CdHgSe2 (space group Cm), (010) face, 10.8 Å thick; rev-vdW-DF2 (remark: doubtful: it includes the strain energy of another functional's geometry); surface energy 0.35 J m⁻²
In2Al3P5 (space group Cm), Cd-on-Al substitution (Cd(Al)) (site 2 of 3), substituted fraction x = 1/9; LDA (remark: doubtful: it includes the strain energy of another functional's geometry); energy of substitution 1.88 eV
Tl2WBr6 (space group I4/m); BEEF-vdW; density of states N(E) averaged over approximately E_F ± 0.2 eV 1.220 states/eV per atom
Sn2TiO4 (space group P4_2/mbc); ωB97X; calculated widest band gap in the vicinity of the Fermi level 6.644 eV; calculated HOMO-LUMO gap 6.644 eV [expt.: band gap = 1.5 eV (powder, surface photovoltage spectroscopy)]